DFT results

AuAgTe4 (P2/c), +1.5% uniaxial strain along [010]
functional: PBEsol
volume: 27.1 Å³/atom
measured: unstrained AuAgTe4 (P2/c): volume 27.76 Å³/atom (diffraction)

CrFeSeTe (P3m1)
functional: PW91
remark: doubtful: it includes the strain energy of another functional's geometry
formation energy: -0.04 eV/atom

Re (rhenium) (P63/mmc), +1% uniaxial deformation along [0001]
functional: EAM (force field)
volume: 14.8 Å³/atom

CrMo3O12 (Pm)
functional: rVV10
lattice constant a: 3.991 Å
lattice constant b: 3.649 Å
lattice constant c: 13.92 Å
density: 4.357 g/cm³
mean distance to the nearest neighbour: 1.747 Å
β of the conventional cell: 90.02 °

Al13Os4 (C2/m), -1.5% uniaxial deformation along [100]
functional: PBE
volume: 15.4 Å³/atom

ScGaN2 (R-3m)
functional: GW (G₀W₀@PBE)
calculated smallest direct gap: 4.051 eV

Sr2CuO2Br2 (I4/mmm), (100)-plane biaxial strain: +2.4%, cell clamped out of plane
functional: PBE+D3(BJ)
mean distance to the nearest neighbour: 2.489 Å
shortest distance from Sr to its first shell of neighbours: 2.612 Å
longest distance from Sr to its first shell of neighbours: 2.649 Å

CdSiSeTe2 (R3m), -2.4% (0001) biaxial strain
functional: PBE+rVV10L
calculated band gap: 0.00 eV

Al4AsN3 (P-43m)
functional: PBE
remark: doubtful
Vickers hardness (empirical estimate): 10.01 GPa
longitudinal speed of sound in a polycrystal: 8.070 km/s
transverse speed of sound in a polycrystal: 4.346 km/s
elastic Debye temperature: 609.6 K

Zn2SiGeN4 (Pc)
functional: MACE-MPA-0 (machine-learned potential)
volume: 11.2 Å³/atom

TiSiO4 (titanium orthosilicate) (Pmn21)
functional: SCAN
formation energy: -3.12 eV/atom

ZrTiPd2Sn2 (P-4m2), at 4 GPa
functional: GW (G₀W₀@PBE)
calculated smallest direct gap: 0.607 eV

Sc2TiO5 (Cmc21)
functional: MACE-MPA-0 (machine-learned potential)
formation energy: -3.54 eV/atom

MnTiO2Br2 (Pmm2), +1% uniaxial deformation along [100]
functional: rev-vdW-DF2
longest distance from Br to its first shell of neighbours: 2.610 Å
mean transverse strain: -0.268 %

HfZrNi2Sn2 (R3m), -1% uniaxial deformation along [0001]
functional: PBE
volume: 19.2 Å³/atom

InGa2Al2P5 (Cm)
functional: LDA
hole mass (harmonic mean over directions): 0.271 m_e

PdNi3Si2 (P-3m1)
functional: PET-OMat-S (machine-learned potential)
bulk modulus: 188 GPa

HfZrVSe6, sheet
functional: HSE06
calculated band gap: 0.00 eV

RuPt (P4/mmm)
functional: WC
lowest optical phonon at the zone centre (negative if imaginary): 158.1 cm⁻¹

W3Mo3Co7 (R3m)
functional: BLYP
net magnetic moment: 0.09 μB/atom

Nb3Al5 (Pmmm)
functional: PET-OMAD-S (machine-learned potential)
remark: without LO-TO splitting
highest zone-center phonon frequency: 358 cm-1

YGaSc2Al2N6 (C2), at 2 GPa
functional: PBE
volume: 10.8 Å³/atom

Mg6SeTe5 (Cmmm)
functional: HSE06
calculated smallest direct gap: 1.254 eV

In2PSb (R3m), at 2 GPa
functional: PBEsol
change in volume: -3.441 %